DFT results

Compound, Space group, Method, Result, measured
Ni12AlO26, No. 148, r²SCAN, largest atomic moment 0.04 μB; magnetisation 0.03 T; size of the spin polarisation at Fermi level 53 %, -
NbRuIn2Sn3, No. 47, r²SCAN, largest atomic moment 0.44 μB; magnetisation 0.00 T; size of the spin polarisation at Fermi level 0.00 %; lead of parallel spins over the best other order -10 meV per magnetic atom, -
YCo4Si, No. 65, r²SCAN, largest atomic moment 1.85 μB; magnetisation 0.00 T; size of the spin polarisation at Fermi level 0.00 %; lead of parallel spins over the best other order -6 meV per magnetic atom, "YCo4Si (hexagonal CaCu5-type, P6/mmm): ordered moment 0.56 μB (for Co, 5 K, powder neutron diffraction), saturation moment per atom 0.4483 μB (powder, 5 K, SQUID magnetisation)"
GaCrGeS5, P-1, r2SCAN+rVV10, largest atomic moment 2.75 μB; magnetisation 0.00 T; lead of parallel spins over the best other order -2 meV per magnetic atom, -